Simulation summary

Formula	Symmetry	System	Method	Remark	Result	experiment
YHfSb	P4/nmm	-	WC	without LO-TO splitting	highest zone-center phonon 184 cm-1	-
Rb<sub>2</sub>ReF<sub>6</sub>	P-3m1	-	AM05	-	largest spin moment on one atom 2.299 μB	-
InSb	-	(110) plane strained biaxially by +0.8%	PBEsol	-	volume 35 Å³/atom	unstrained InSb (F-43m): volume = 34.12 Å³/atom (diffraction)
Ta<sub>5</sub>Ru	Cmmm	-	HISS+SOC	-	density of states within about 0.2 eV of the Fermi level 0.617 states/eV per atom	-